With the RPA on the spins' coupling (on r²SCAN+U's orbitals), we obtain for VO in No. 59 a lead of parallel spins by the RPA of -404 meV per magnetic atom.
With DFT (r2SCAN), we obtain for MgO in Pm-3m a net magnetic moment of 0.00 μB per atom.
With DFT (r2SCAN), we obtain for MgMn8Si10O30 in No. 1 a formation energy of -2.63 eV per atom.
Calculations on SrCrF4 in No. 140 with G₀W₀@HSE06 yield a least direct gap within one spin by G0W0 from HSE06 of 7.47 eV, a splitting of the conduction edge between the spins by G0W0 from HSE06 of 0.75 eV, a band gap by G0W0 from HSE06 of 6.71 eV and a splitting of the valence edge between the spins by G0W0 from HSE06 of 4.36 eV.
Calculations on Mg2Cr3O8 in No. 186 with hybrid DFT (HSE06) yield a formation energy of -2.20 eV per atom.
Calculations on Ba4AsBr5 in No. 71 with DFT (r2SCAN) yield a formation energy of -2.26 eV per atom.
With DFT (r2SCAN), we obtain for Ca3AsCl3 in Pm-3m a calculated band gap of 2.18 eV.
Calculations on Cd2Ge2AsP3 in No. 5 with an optimally tuned hybrid (PBE-based) yield a tuned share of exact exchange at short range of 20.0 % and a spread of the Wannier function that it's tuned on of 3.15 Å².
With r²SCAN+rVV10, we obtain for Ba4BiAsO in No. 107 a calculated band gap of 0.87 eV.
With DFT (r2SCAN), we obtain for elpasolite Cs2KScCl6 a shear modulus of 10 GPa and a Young's modulus of 25 GPa.
Calculations on an ErCo2B2(105) slab in No. 139 (no spin) with DFT (r2SCAN) yield a surface energy of 2.37 J/m².
With DFT (r2SCAN), we obtain for Ba2HBr2F in No. 129 a shear modulus of 18 GPa and a Young's modulus of 47 GPa.
With r²SCAN+rVV10, we obtain for a LiGeCl3(10-11) slab in No. 161 a surface energy of 0.25 J/m².
Calculations on Li6Sn2O7 in No. 2 with DFT (r2SCAN) yield a volume of 10.2 Å³ per atom.
With DFT (r2SCAN), we obtain for PdPtGe in No. 129 a density of 13.01 g/cm³, an energy above competing phases of 35 meV/atom, a cohesive energy of 5.00 eV/atom and a states at Fermi level of 0.16 per eV per atom.
With r²SCAN+rVV10, we obtain for Zn2Sn2SbP3 in No. 5 a formation energy of -0.19 eV per atom.
Calculations on W2Al in No. 136 with DFT (r2SCAN) yield a shear modulus of 132 GPa and a Young's modulus of 336 GPa.
With r²SCAN+U, we obtain for K2MoF5 in C2/c a shear modulus of 14 GPa and a Young's modulus of 38 GPa.
With r²SCAN+U, we obtain for LiNiMnO4 in No. 74 a volume of 9.6 Å³ per atom.
Calculations on CaFeO3 in No. 14 with hybrid DFT (HSE06) yield a net magnetic moment of 0.80 μB per atom.
With DFT (r2SCAN), we obtain for Fe3NiP2 in No. 26 (remark: the magnetic order is undecided) a net magnetic moment of 0.68 μB per atom.
With DFT (r2SCAN), we obtain for a FeTi4S8(11-1) slab in No. 12 a surface energy of 0.41 J/m².
Calculations on CeSiO4 in No. 141 with DFT (r2SCAN) yield a formation energy of -3.35 eV per atom. Experimentally, CeSiO4 (I41/amd) has a formation enthalpy of -1972 kJ/mol, or -3.406 eV/atom (powder, 298 K, oxide melt solution calorimetry).
With DFT (r2SCAN), we obtain for a CoGa4Al(112) slab in No. 140 (no spin) a surface energy of 1.08 J/m².